formula; space group; case; method; remark; computed bandgap energy [eV]; experiment
niobium mononitride (NbN); Cm; -; HSE06; -; 0.00; NbN (Fm-3m): band gap = 0 eV (a metal, no gap)
AgCuF6; R-3; biaxially strained by +2.4% in the (11-20) plane; AM05; doubtful: a missing or small moment may come from starting with too little spin, or none; 0.00; -
Mg4ZnCd3Hg4; P-43m; -; HSEsol; -; 0.00; -
GaAl6P4As3; R3m; +1% biaxial strain in the (11-20) plane; HSE06; -; 1.93; -
Sr2AuP; R-3m; -; PBEsol0; -; 1.43; -
ordered Cs2Mo0.5W0.5O2S2; C2; -; mTASK; -; 3.46; -
TaNb2V2; Cmcm; -; HSE12; doubtful: it relaxed to a cell whose proportions differ from the given one's by over 8%; 0.00; -
TiV4AlC2; P-6m2; -; TM; -; 0.00; -